Calculated properties

formula; space group; case; theory; remark; result; lab value
Al2B3P5; Cm; (010) surface, 6.8 Å film; WC; doubtful: it includes the strain energy of another functional's geometry; surface energy 1.11 J/m2; -
MgCdSSe; P3m1, trigonal; (11-20) surface, 12.5 Å film; r2SCAN; -; ionization potential 6.17 eV; -
MgTaN2; P4/mmm, tetragonal; (110) surface, 6.5 Å film; r2SCAN; -; theoretical band gap 0.00 eV; -
Mg3B2O6; Pnnm; neutral B vacancy, 44-atom cell, from the pure elements; PET-OMat-S (machine-learned potential); -; formation energy 10.07 eV; -
HfTi2NbN4; C2/m, monoclinic; Zr-on-Hf substitution (Zr_Hf), 25% Zr; r2SCAN; -; mean distance from the doped site to its 6 nearest neighbours 2.238 Å; -
CdCl2-type CdBr2; R-3m, rhombohedral; two-dimensional structure, 2 layers; r2SCAN+D3(BJ); -; cleavage energy 0.20 J/m2; -
Ga3As2Sb; P3m1, trigonal; (11-20) surface, 4.1 Å film; PBE; -; electron affinity 3.75 eV; -
GaS; R-3m; sheet, 1 layer; revPBE+D3(BJ); -; ionization potential 6.17 eV; GaS (P63/mmc): ionisation energy = 6.5 eV
Al6As4PSb; Cm, monoclinic; -; PW91; -; "theoretical widest gap near the Fermi level 1.007 eV; theoretical gap between filled and empty levels 1.007 eV"; -
cubic perovskite BaRuO3; Pm-3m, cubic; -; PBE; -; "elastic constant C44 83.76 GPa; Poisson's ratio (Hill average) 0.266; longitudinal speed of sound in a polycrystal 6.048 km/s; transverse speed of sound in a polycrystal 3.413 km/s; elastic Debye temperature 478.8 K"; -
HfZrTi2Se8; Pm; -; HSE06; -; "theoretical widest gap near the Fermi level 1.144 eV; theoretical gap between filled and empty levels 1.144 eV"; -
GeTiO3; R-3, rhombohedral; two-dimensional structure, 1 layer; vdW-DF-cx; -; ionization potential 5.85 eV; -
Au2SO4; Fddd, orthorhombic; two-dimensional structure, 4 layers; HSE06; -; electron affinity 3.77 eV; -
MnBi; P63/mmc, hexagonal; (11-20) surface, 8.6 Å film; PBE; -; work function 4.15 eV; -
NaZnAs; P4/nmm, tetragonal; -; PBE+D3(BJ); -; theoretical smallest direct gap 0.498 eV; -
InGa2AlSb2As2; Cm, monoclinic; -; HSE06@PBE; -; theoretical band gap 0.66 eV; -
Na3Cl2I; P-3m1; neutral H interstitial, under +2.4% of biaxial strain in the (0001) plane (on the ordered crystal's own axes), 24-atom cell; PBE0@PBE; -; "theoretical widest gap near the Fermi level 3.159 eV; theoretical gap between filled and empty levels 3.159 eV; net spin moment of the cell 1 μB; largest spin moment on one atom 0.179 μB"; -
NiAs-type ZrTe; -; Pb-on-Zr substitution (Pb_Zr), 1 in 18; PBEsol; -; "lattice constant a 3.734 Å; lattice constant c 7.882 Å; mean distance from the doped site to its 6 nearest neighbours 3.069 Å; change in volume per atom 2.266 %"; -
Mo3CrN4; P-6m2, hexagonal; (11-20) surface, 7.0 Å film; PBEsol; doubtful; "mean distance to the nearest neighbour 2.026 Å; distance between the film's outermost nuclei 5.589 Å; shortest distance between two atoms 1.875 Å"; -
TiNbO4; Cmmm; (010) surface, 10.1 Å film; SevenNet-0 (machine-learned potential); -; surface energy 0.61 J/m2; -
HfZr3Se4Te4; -; two-dimensional structure; PBEsol; doubtful: it includes the strain energy of another functional's geometry; energy of mixing from HfSeTe and ZrSeTe as such sheets -0.371 meV/atom; -
Hf3S5Se; R3; sheet, 3 layers; r2SCAN+D3(BJ); -; electron affinity 5.11 eV; -
VO2(R); -; -; CHGNet 0.3.0 (machine-learned potential); doubtful: it relaxed to a cell whose proportions differ from the given one's by over 8%; volume 10.3 Å³/atom; volume = 9.77 Å³/atom (diffraction)
Hg3Li; P63/mmc; (0001) surface, 7.2 Å film; PBEsol; doubtful; density of states within about 0.2 eV of the Fermi level 0.587 states/eV per atom; -